Computed values

formula & space group & system & functional & result & lab value \\
\hline
Al & - & relaxed from fcc & r2SCAN+rVV10 & atomic volume 15.8 Å³ per atom & volume = 16.41 Å³/atom (diffraction) \\
LiZnNbO4 & P4122 & +1.6% uniaxial strain along [001] & GLLB-SC & effective mass of electrons 0.89 m_0 & - \\